DFT results

Task: estimate the r²SCAN+rVV10 result for the (110) surface of CuHgZnAlTe4 (space group I-4).
Answer: E<sub>surf</sub> 0.64 J/m2

Task: estimate the r²SCAN result for V<sub>3</sub>Mn<sub>5</sub>Si<sub>16</sub> (space group P2<sub>1</sub>/m) (remark: the magnetic order is undecided).
Answer: total magnetic moment per atom 0.08 μB per atom

Q: What does r²SCAN give for Si<sub>9</sub>O<sub>4</sub>N<sub>7</sub> (space group P2<sub>1</sub>)?
A: The volume is 12.6 Å³ per atom.

Q: What does r²SCAN give for Ni<sub>6</sub>Au<sub>11</sub>Ge<sub>7</sub>(001) (space group P2<sub>1</sub>) (spin polarization neglected)?
A: The E<sub>surf</sub> is 0.73 J/m2.

Q: What does r²SCAN+rVV10 give for the (10-14) surface of Sr2La2O5 (space group R-3m)?
A: The E<sub>surf</sub> is 1.20 J/m2.

Q: What does r²SCAN give for PbTa<sub>2</sub>PS<sub>2</sub> (space group P-6m2)?
A: The volume is 19.8 Å³ per atom.

Task: estimate the r²SCAN+rVV10 result for CaSnTeO<sub>6</sub> (space group P312).
Answer: volume 13.3 Å³ per atom

Q: What does a hybrid's calculation of manganese's light (HSE06 ΔSCF on r²SCAN+U's structure, scaled to measurement) give for Li<sub>2</sub>Cu<sub>2</sub>Mg<sub>2</sub>PH<sub>4</sub>Cl<sub>9</sub> (space group P1)?
A: The E<sub>em</sub>(Mn²⁺) is 1.96 eV.